Simulation summary

rhombohedral elemental antimony, biaxially strained by +1% in the (0001) plane by WC (remark: doubtful: the k-mesh, or the interpolation on it, may be too coarse) → N(E) within ~0.2 eV of E_F 0.067 states/eV per atom
sphalerite (zinc(II) sulfide) by HSE06 hybrid DFT → calculated E_g^dir 3.243 eV [experiment: band gap 3.66 eV (zincblende, 300 K, direct)]
anatase hafnium dioxide, under 9 GPa pressure by DFT (PBEsol) (remark: doubtful) → hole effective mass m_h* harmonically averaged over directions 0.978 m0
trigonal scandium indium gallium oxide ScInGa2O6 in P-3m1 by GW (G0W0@PBE) → calculated E_g^dir 3.812 eV
WC-type tantalum(III) nitride, +2.4% axial strain in the [0001] direction by DFT (PBE) → calculated E_g 0.00 eV [experiment: unstrained TaN (ε, hexagonal, P-62m): band gap 0 eV (a metal, no gap)]
β-Sb2Te3 in C2/m by PBE+D3(BJ) → lattice parameter a 15.15 Å, b 4.242 Å, cell length c 9.627 Å, volumetric mass density 6.745 g/cm^3, average nearest-neighbor distance 2.895 Å, lattice angle β of the conventional cell 94.64 deg [experiment: Sb2Te3 (rhombohedral, R-3m): density 6.5 g/cm³]
orthorhombic GaAl2BP4 in Pmm2 by DFT (PBEsol) → CBM effective mass 0.42 m0
wurtzite indium monophosphide by GW (G0W0@PBE) → calculated E_g^dir 1.268 eV [experiment: InP (P63mc): band gap 1.42 eV (nanostructure, 300 K, photoluminescence)]
Na2ZnSe2 in P21/c by DFT (PBE) → d_avg (Se site to first-shell neighbours) 2.509 Å
tetragonal ordered Ca2AlTa0.5Nb0.5O6 in I4/mmm by r2SCAN+rVV10 (remark: doubtful) → hole effective mass m_h* harmonically averaged over directions 1.308 m0
TiSi3O8 in C2/m, on the lattice of GeSi3O8 by DFT (PBEsol) → hole effective mass m_h* harmonically averaged over directions 1.439 m0
Mg2HgSeTe2 in I-4m2, +2.4% biaxial strain in the (001) plane by PET-MAD-S 1.6 (machine-learned potential) (remark: without LO-TO splitting) → highest optical phonon frequency at Γ 274 cm^-1
PbCdTe2 in I4/mcm, at 4.5 GPa by r2SCAN meta-GGA → mean atomic volume 28.0 Å³ per atom
orthorhombic AgVOSe in Pmm2 by DFT (PBEsol) → total magnetic moment per atom 0.47 μ_B/atom
tetragonal Rb2FBr in P4/mbm, -0.5% axial strain in the [100] direction by r2SCAN meta-GGA (remark: doubtful) → hole effective mass m_h* harmonically averaged over directions 1.085 m0
monoclinic LiPS3 in C2/m by DFT (PBE) → Li-site bond length averaged over the 4 nearest neighbours 2.591 Å